DFT results

| Compound | Space group | System | Theory | Calculated smallest direct gap [eV] | experimental value |
|---|---|---|---|---|---|
| LiBiTi2O6 | R3 | +1% biaxial strain in the (0001) plane | DFT-HSE06 | 4.152 | - |
| HfCSi₄N₈ | Pm | - | DFT-HSE06 | 3.240 | - |
| In6TeSe3S2 | - | sheet | HSE06@PBE | 2.429 | - |
| Cd4SSe2Te | Cm | - | DFT (LDA) | 0.455 | - |
| GeZrO4 | Cmmm | -1% uniaxial strain along [010] | PBE0@PBE | 3.974 | - |
| HfSn3O6 | P4/mmm | - | DFT (LDA) | 1.790 | - |
| AlBN2 | P3m1 | -2.4% biaxial strain in the (0001) plane, other dimensions held | HSE06@PBE | 6.740 | - |
| ordered Ga₀.₇₅Al₀.₂₅P | R3m | (0001) biaxial strain, ε_∥ = +2.4%, ε_⊥ = 0 | revTPSS | 1.366 | - |
| ScNbO₄ | P4̄m2 | at p = 3 GPa | DFT-PBE | 2.255 | ScNbO4 (P2/c): optical gap 4.8 eV (from a fit with excitons, not a Tauc plot, at room temperature, by diffuse reflectance, on a powder) |
| Ga6PAs5 | P3m1 | on the lattice of Al6PAs5 | PBE0 | 2.153 | - |
| Li2O | Fm-3m | - | HSE06@PBE | 7.096 | - |
| Sr2ZrO4 | Pbam | +0.5% biaxial strain in the (010) plane | DFT-PBE | 3.501 | - |
| cuprite (Cu₂O) | - | (110) biaxial strain, ε_∥ = +2.4%, ε_⊥ = 0 | PBE0 | 2.699 | unstrained Cu2O (cuprite, Pn-3m): band gap 2.17 eV |
| ordered Hf₀.₂₅Zr₀.₇₅O₂ | Pmm2 | +2% biaxial strain parallel to (010) | HSE06@PBE | 6.179 | - |
| cubic BaTiO₃ | Pm3̄m | sheared by +2.25% between the [001] and [110] axes | DFT-PBEsol | 1.745 | unstrained BaTiO3 (Pm-3m): band gap 3.41 eV (thermal gap from high-temperature equilibrium conductivity (above 600 C), conductivity minimum vs PO2) |
| RbSrLaTeO₆ | F4̄3m | at p = 1.5 GPa | DFT-PBE | 3.225 | - |